Computed values

crystal & symmetry & system & method & remark & result & lab value \\
\hline
N$_{6}$Nb$_{5}$Ta & P$\bar{6}$ & - & DFT (PBEsol) & - & formation energy -1.37 eV/atom & - \\
scandium orthoaluminate (ScAlO$_{3}$) & R3m & - & DFT (PBEsol) & without LO-TO splitting & highest zone-center phonon 668 cm-1 & - \\
CoIr & R$\bar{3}$m & - & DFT (PBEsol) & - & density of states within about 0.2 eV of the Fermi level 1.371 states/eV per atom; mean Fermi velocity 4.056 10⁵ m/s; spin polarisation near the Fermi level -6.46 %; largest spin moment on one atom 1.285 μB; Drude plasma energy (mean over directions) 7.888 eV; Drude plasma energy (in the basal plane) 8.074 eV & - \\
nickel monoxide (NiO) & P4$_{2}$/mnm & - & rigid-ion Morse (force field) & - & volume 12.4 Å³/atom & NiO (Fm-3m): volume = 9.11 Å³/atom (diffraction) \\
Al$_{3}$AsSb$_{2}$ & P3m1 & under +1.5% shear between [0001] and [1$\bar{1}$00] & DFT (PBEsol) & - & mean distance to the nearest neighbour 2.561 Å; shortest distance from As to its first shell of neighbours 2.468 Å; longest distance from As to its first shell of neighbours 2.557 Å & - \\
GaAl3S4 & I-42m & at 5 GPa & DFT (PBEsol) & - & change in volume -10.93 % & - \\
ordered Hf$_{0.75}$Ti$_{0.25}$Si$_{2}$ & C222 & +2% equibiaxial strain in (001) & DFT (PBE) & - & volume 16.2 Å³/atom & - \\
PtCuSn2 & P-3m1 & +2% biaxial strain in the (0001) plane & r2SCAN+rVV10 & - & density of states within about 0.2 eV of the Fermi level 0.345 states/eV per atom; mean Fermi velocity 9.745 10⁵ m/s & - \\
MnNiP & P-62m & +1.6% biaxial strain in the (11-20) plane & DFT (PBE) & - & density of states within about 0.2 eV of the Fermi level 0.582 states/eV per atom; spin polarisation near the Fermi level -59.97 %; largest spin moment on one atom 2.321 μB & - \\
PdCo3GeSi3 & R3 & - & DFT (PBE) & - & volume 12.1 Å³/atom & - \\
lanthanum sulfofluoride (LaSF) & P4/nmm & - & DFT (PBEsol) & without LO-TO splitting & highest zone-center phonon 335 cm-1 & - \\
Ge$_{4}$SSe$_{2}$Te & Pm & ε_[010] = -0.75%, uniaxial & rev-vdW-DF2 & - & volume 24.1 Å³/atom & - \\
wurtzite boron nitride & - & ε_[0001] = +2%, uniaxial & PBE0+D4 & - & theoretical smallest direct gap 10.30 eV & BN (hexagonal (h-BN), P63/mmc): smallest direct gap = 6.4 eV (film, 300 K, photocurrent spectroscopy) \\
F$_{4}$FeTl & C2/c & - & DFT (r2SCAN) & - & largest spin moment on one atom 4.250 μB & - \\
Hf3ZrO8 & Pmm2 & -0.5% uniaxial strain along [001] & PET-MAD-S 1.6 (machine-learned potential) & - & energy relative to the unstrained cell 0.247 meV/atom; uniaxial stress, positive in tension -1.484 GPa & - \\
Al$_{2}$Ga$_{3}$InN$_{6}$ & Cm & biaxially strained by +2% in the (001) plane, cell otherwise fixed & DFT (r2SCAN) & - & electron effective mass 0.20 m_e & - \\
Sn2Ge3Pb3 & Pm & - & SevenNet-0 (machine-learned potential) & - & formation energy 0.20 eV/atom & - \\
AlC$_{3}$Hf$_{2}$ & P$\bar{3}$m1 & - & SevenNet-l3i5 (machine-learned potential) & - & volume 11.9 Å³/atom & - \\
indium gallium zinc oxide (InGaZnO$_{4}$) & R3m & +1.6% equibiaxial strain in (0001) & vdW-DF-cx & - & energy relative to the unstrained cell 4.651 meV/atom; mean in-plane stress, positive in tension 3.676 GPa & - \\
Cs2SnCl3I3 & R3m & - & PW91 & - & electron effective mass 0.37 m_e & - \\
As$_{2}$GaIn$_{3}$Sb$_{2}$ & R3m & ε_[11$\bar{2}$0] = +1%, uniaxial & vdW-DF-cx & - & volume 31.0 Å³/atom & - \\
WTe2 & - & sheet & DFT (PBE) & - & work function 4.37 eV & - \\
tantalum(III) nitride (TaN) & P$\bar{6}$m2 & - & PET-OMat-S (machine-learned potential) & - & shear modulus (Hill average) 217.6 GPa; Young's modulus (Hill average) 538.2 GPa; energy relative to the P-62m structure -6.91 meV/atom; Poisson's ratio (Hill average) 0.237; longitudinal speed of sound in a polycrystal 6.536 km/s; transverse speed of sound in a polycrystal 3.838 km/s & TaN (hcp): Young's modulus = 575.6 GPa \\
CaO$_{6}$SrTa$_{2}$ & Imm2 & -2.4% equibiaxial strain in (001) & DFT (r2SCAN) & - & volume 12.4 Å³/atom & - \\